First-principles data

According to DFT (PBEsol), RbLiS2 in P3m1 has a formation energy of -0.76 eV per atom.
At the DFT (PBE) level, AsGaIn$_{7}$Sb$_{7}$ in R3m, #160 (-1.2% uniaxial strain along [0001]) shows a computed band gap of 0.00 eV.
According to DFT (PBEsol), MnGa in P4/mmm (on the lattice of TiGa) has a lowest optical phonon at the zone centre (negative if imaginary) of 128.5 cm⁻¹.
According to MEAM (force field), intermetallic CoNiAl$_{2}$ in P2$_{1}$, #4 (at 3 GPa) has a volume of 12.2 Å³ per atom.
At the DFT (PBE) level, Zn2ScAl3O8 in Cm shows a mean distance from the Sc site to its 6 nearest neighbours of 2.151 Å.
According to PET-OMAD-S (machine-learned potential), CSb$_{4}$Zr$_{4}$ in I4/mmm, #139 has an elastic constant C11 of 88.03 GPa, an elastic constant C12 of 43.94 GPa, an elastic constant C13 of 58.61 GPa, an elastic constant C33 of 125.0 GPa and an elastic constant C44 of -3.02 GPa.
Measurements on unstrained HfSe2 (1T, P-3m1) find a smallest direct gap of 2.02 eV (reflectivity). At the GW (G₀W₀@PBE) level, 1T-hafnium diselenide in P$\bar{3}$m1, #164 (+1% biaxial strain in the (0001) plane, other dimensions held) shows a computed smallest direct gap of 2.082 eV.
At the DFT (LDA) level, intermetallic TiTaAl$_{6}$ in Cmmm, #65 (+3% biaxial strain in the (001) plane) shows a longest distance from Ta to its first shell of neighbours of 2.908 Å and a strain normal to the (001) plane of -0.660 %.
In experiments on CdSiO3 (phase not stated), the formation enthalpy is -2.3509 eV/atom (298 K). According to DFT (PBE), cadmium metasilicate (CdSiO$_{3}$) in Cm, #8 has a formation energy of -1.78 eV per atom.
Measurements on Cs2SnI6 (Fm-3m) find a volume of 43.67 Å³/atom (293 K, diffraction). According to DFT (LDA), vacancy-ordered double perovskite cesium hexaiodostannate(IV) has a volume of 40.1 Å³ per atom.
At the SevenNet-0 (machine-learned potential) level, sodium lanthanum titanate (NaLaTi$_{2}$O$_{6}$) in Fm$\bar{3}$m, #225 shows a volume of 11.9 Å³ per atom.
Measurements on Ba2SmCu3O7 (Pmmm) find a = 3.85, b = 3.906, c = 11.734 Å (diffraction, on the paper's own axes). At the DFT (PBEsol) level, Sm-123 (Sm-123) (-1% biaxial strain in the (001) plane) shows a lattice constant a of 3.765 Å, a lattice constant b of 3.836 Å, a lattice constant c of 11.63 Å, a density of 7.193 g/cm³, a mean distance to the nearest neighbour of 2.059 Å and a shortest distance from Sm to its first shell of neighbours of 2.387 Å.
Experimentally, Fe2GeO4 (Fd-3m) has an ordered moment of 3 μB (for Fe, give or take 0.1, in a non-coplanar order with six propagation vectors, by neutron diffraction, on a single crystal). At the DFT (PBE) level, spinel Fe$_{2}$GeO$_{4}$ (spins ferromagnetic) shows a density of states within about 0.4 eV of the Fermi level of 0.483 states/eV per atom, a spin polarisation near the Fermi level of -97.88 % and a largest spin moment on one atom of 3.731 μB.
According to DFT (PBE), Sc$_{4}$GaN$_{5}$ (scandium gallium nitride) in C2/m, #12 (+2% biaxial strain in the (100) plane, other dimensions held) has a hole mass (harmonic mean over directions) of 0.432 m_e and a mean in-plane stress, positive in tension of 8.881 GPa.
At the DFT (PBEsol) level, La2AlNiO6 in P4/mmm shows a volume of 10.8 Å³ per atom.
According to DFT (PBE), S$_{2}$Sc$_{2}$SnTe$_{2}$ in I$\bar{4}$m2, #119 has a density of 4.643 g/cm³, a mean distance to the nearest neighbour of 2.710 Å, a lattice constant a of 5.929 Å, a lattice constant c of 10.74 Å and a mean distance from the Sc site to its 6 nearest neighbours of 2.875 Å.
According to DFT (r2SCAN), Cr3Si-type triniobium aluminide has a volume of 17.4 Å³ per atom.
At the DFT (PBEsol) level, La$_{3}$N$_{3}$O$_{4}$Ti$_{2}$ in I$\bar{4}$m2, #119 (-1.5% uniaxial strain along [001]) shows a mean electron effective mass of 0.43 electron masses.
At the r2SCAN+rVV10 level, lead indium tantalate (Pb$_{2}$InTaO$_{6}$) in Pmm2, #25 shows a mean electron effective mass of 0.39 electron masses.
At the DFT (PBEsol) level, GaSc2BN4 in Pm (on the lattice of GaAl2BN4) shows a mean electron effective mass of 0.61 electron masses.
At the DFT (PBEsol) level, CMoSiV in P3m1, #156 shows a formation energy of -0.25 eV per atom.
Measurements on unstrained SiC (R3m) find a volume of 10.33 Å³/atom (diffraction). According to PET-MAD-S 1.6 (machine-learned potential), silicon carbide (SiC) in P3m1, #156 (-2.4% biaxial strain in the (10-10) plane) has a volume of 9.9 Å³ per atom.
At the MS2 level, AsIn$_{2}$Sb in P3m1, #156 (remark: doubtful: it includes the strain energy of another functional's geometry) shows a formation energy of -0.13 eV per atom.
At the DFT (PBE) level, O$_{9}$Ta$_{2}$Te$_{2}$ in Fdd2, #43 shows a mean electron effective mass of 0.92 electron masses.